DFT results

Crystal	Symmetry	Case	Theory	Volume [Å³ per atom]	experimental value
C<sub>20</sub>H<sub>8</sub>N<sub>2</sub>S<sub>4</sub>	P2<sub>1</sub>, monoclinic	-	rVV10	12	volume = 12.16 Å³/atom (298 K, diffraction)
Co<sub>2</sub>Y<sub>2</sub>Mg<sub>3</sub>	C2/m, monoclinic	+1.5% biaxial strain in the (010) plane	DFT-r2SCAN	21	-
Pt<sub>2</sub>Nb<sub>3</sub>W<sub>3</sub>	Pmm2, orthorhombic	-	PET-OMat-S (machine-learned potential)	17	-
Sc<sub>4</sub>GaC<sub>2</sub>Pb	P-6m2, hexagonal	-	DFT-r2SCAN	18	-
Hg<sub>2</sub>MgS<sub>2</sub>Se	Cmc2<sub>1</sub>, orthorhombic	-	SOGGA11	28	-
SnCo<sub>4</sub>U	F-43m, cubic	-	DFT-r2SCAN	14	-
rhombohedral antimony	R-3m, rhombohedral	-	r²SCAN+D3(BJ)	30	volume = 29.96 Å³/atom (4 K, diffraction)
Mo<sub>5</sub>Nb<sub>2</sub>	R-3m, rhombohedral	-	PET-OMat-S (machine-learned potential)	16	-
Fe2CoGe	F-43m	-1% biaxial strain in the (110) plane	DFT-r2SCAN	11	-
C<sub>6</sub>H<sub>5</sub>ClN<sub>2</sub>	P-1, triclinic	at 6 GPa	PET-OMat-S+D3(BJ) (machine-learned potential)	9	C6H5ClN2 (P-1) at ambient pressure: volume = 12.61 Å³/atom (123 K, diffraction)
Fe<sub>6</sub>Si	R-3m, rhombohedral	-	MACE-MPA-0 (machine-learned potential)	12	-
InGa<sub>4</sub>P<sub>3</sub>Bi<sub>2</sub>	R3m, rhombohedral	-	DFT-r2SCAN	26	-
orthorhombic zinc silicon nitride	Pna2<sub>1</sub>, orthorhombic	-	DFT-PBEsol	10	-
Ga<sub>4</sub>AgPd<sub>3</sub>Ca<sub>2</sub>	P-4m2, tetragonal	+1% biaxial strain in the (001) plane	DFT-r2SCAN	19	-
weberite-type NbLa<sub>3</sub>O<sub>7</sub>	Pnma, orthorhombic	-	MACE-MPA-0+D3(BJ) (machine-learned potential)	15	volume = 14.94 Å³/atom (diffraction)
Sn<sub>3</sub>Pb<sub>3</sub>S<sub>4</sub>Se<sub>2</sub>	P3m1, trigonal	-2% uniaxial strain along [11-20]	DFT-PBEsol	25	-